Computed values

BiFe₃O₆ (R3, #146)
functional: r2SCAN+U
average volume per atom: 11.4 A^3/atom

CdNaSb (F4̄3m, #216)
functional: r2SCAN+rVV10
formation energy: -0.36 eV atom⁻¹

Cd₂Mn₂NaP₃ (R3m, #160)
functional: r2SCAN+rVV10
formation energy: -0.39 eV atom⁻¹

Co3V2O10 (R-3m), double counting: following, kelvin: 600
functional: PBEsol+DMFT at 600 K, paramagnetic
energy gap from paramagnetic DMFT: 0.0 eV
correlation-induced mass enhancement calculated with DMFT: 1.5
DMFT electronic specific heat coefficient per formula unit: 45.8 mJ/(mol K²)
largest dynamically screened local magnetic moment along a single axis in the paramagnetic phase (DMFT): 0.4 μ_B
largest DMFT instantaneous local moment m_inst along the spin quantisation axis: 1.26 μ_B

wolframite-type gallium orthoniobate
functional: DD-r2SCANH with spin-orbit coupling
computed VBM–CBM gap: 5.32 eV

Ba₂MoO₆Zr (P4₂/mmc, #131)
functional: a study of an altermagnet's splitting in HSE06 (with r2SCAN+U's k-mesh correction)
remark: from a coarse k-mesh
average altermagnetic splitting ⟨ΔE⟩ from HSE06: 0.033 eV

BaPdS₂ (Cmcm, #63)
functional: r2SCAN+rVV10
mass density: 5.05 g/cm^3
energy above the lowest-energy combination of other phases: 15 meV atom⁻¹
cohesion energy: 4.65 eV atom⁻¹

ILuO₄ (C2/m, #12)
functional: HSE06
formation energy: -1.65 eV atom⁻¹

AgNbRb₂S₄ (Fddd, #70)
functional: r2SCAN+rVV10
magnetic moment: 0.00 Bohr magnetons per atom

N₃YZn₃ (R3̄m, #166)
functional: HSE06
average volume per atom: 12.3 A^3/atom

Ba₂BiLuO₆ (Fm3̄m, #225)
functional: r2SCAN+rVV10
formation energy: -2.75 eV atom⁻¹

Au₂Hg₃S₄ (I222, #23)
functional: r2SCAN+rVV10
average volume per atom: 24.5 A^3/atom

H₄Na₂Zn (Fddd, #70)
functional: PBE
B0: 23 GPa

B₂BaHfO₆ (R3̄, #148)
functional: r2SCANh
formation energy: -3.23 eV atom⁻¹

I₂O₁₈Te₃Zr (P3̄, #147)
functional: r²SCAN
formation energy: -0.95 eV atom⁻¹

KScO2 (Pna21)
functional: HSE06
computed VBM–CBM gap: 5.15 eV

F₆SnTl₂ (Fm3̄m, #225)
functional: r2SCAN+rVV10
mass density: 6.83 g/cm^3
cohesion energy: 3.95 eV atom⁻¹

IrOsTb₆ (P2₁/m, #11)
functional: PBEsol
remark: 4f moments left out
magnetic moment: 0.00 Bohr magnetons per atom

AuBr₆CuRb₂ (I4/mmm, #139)
functional: HSE06
computed VBM–CBM gap: 0.69 eV

AgPdF4 (P21/c)
functional: r²SCAN
largest local moment: 0.60 μ_B
magnetisation μ0M: 0.00 T
lowest energy among non-FM spin configurations, referenced to FM: -9 meV per magnetic atom

alpha-calcium pentafluoroaluminate (C2/c, #15)
functional: HSE06
computed VBM–CBM gap: 9.56 eV

HoOs₂Si₂ (I4/mmm, #139)
functional: PBE
average volume per atom: 16.8 A^3/atom
observed: volume = 16.45 Å³/atom (diffraction)

BaCa₂F₆ (Immm, #71)
functional: r²SCAN
formation energy: -4.18 eV atom⁻¹

CoF4 (C2/c)
functional: r2SCAN+U
formation energy: -1.67 eV atom⁻¹